Computed values

* rock-salt magnesium oxide, (001)-oriented surface, 6.2-Å-thick slab: HSE06@PBE computed bandgap 5.11 eV [experimental value: bulk MgO (rock-salt, Fm-3m): band gap 7.8 eV (approximate)]
* SnOS (P213), (001) surface, 11.5 Å film: HSEsol computed bandgap 1.95 eV
* α-NiS (P63/mmc), (10-10) surface, 5.9 Å film: GGA-PBE computed bandgap 0.00 eV [experimental value: bulk NiS (hexagonal NiAs-type, low-temperature phase, P63/mmc): band gap 0.15 eV (single crystal, optical reflectivity)]
* α-cristobalite SiO2 (P43212): PBE+D3(BJ) computed bandgap 5.62 eV [experimental value: SiO2 (quartz, P3121): band gap 9.3 eV (single crystal, 298 K, indirect)]
* cubic cadmium fluoride, (111)-oriented surface, 15.9-Å-thick slab: revPBE+D3(BJ) computed bandgap 3.14 eV [experimental value: bulk CdF2 (Fm-3m): optical gap 8.0 eV (reflection spectroscopy)]
* antimony selenide (Pnma, no. 62), 2D slab, 2 ML: HSE computed bandgap 1.21 eV [experimental value: bulk Sb2Se3 (Pnma): band gap 1.16 eV (indirect, optical absorption threshold)]
* NbV<sub>3</sub>O<sub>8</sub> (P2/m, no. 10): GGA-PBEsol computed bandgap 0.00 eV
* GaBNP (R3m, no. 160), (11-20)-oriented surface, 6.4-Å-thick slab: GGA-PBE computed bandgap 1.25 eV
* CuSnO<sub>2</sub> (P4mm, no. 99), 2D slab, 2 ML: DFT-LDA computed bandgap 0.00 eV
* α-quartz germanium dioxide: PBE0@PBE computed bandgap 5.82 eV [experimental value: band gap 6.6 eV (hexagonal, quartz type)]
* beta-silicon nitride, (0001)-oriented surface, 7.3-Å-thick slab: HSE06@PBE computed bandgap 3.26 eV [experimental value: bulk Si3N4 (amorphous): band gap 5.0 eV (298 K)]
* Al<sub>2</sub>Ga<sub>3</sub>BN<sub>6</sub> (P3m1, no. 156): HSEsol computed bandgap 4.03 eV
* CSi<sub>3</sub> (P3m1, no. 156), (11-20)-oriented surface, 6.8-Å-thick slab: GGA-PBE computed bandgap 0.18 eV
* rock-salt scandium nitride (Fm-3m, no. 225), (110)-oriented surface, 6.3-Å-thick slab: GGA-PBEsol computed bandgap 0.85 eV [experimental value: bulk ScN (rock salt, Fm-3m): band gap 1.2 eV (ARPES)]
* Al2NP (P3m1), (11-20) surface, 3.5 Å film: HSEsol computed bandgap 3.56 eV
* corundum-type gallium oxide: HSE06@PBE computed bandgap 4.41 eV [experimental value: band gap 5.1 eV (α, corundum)]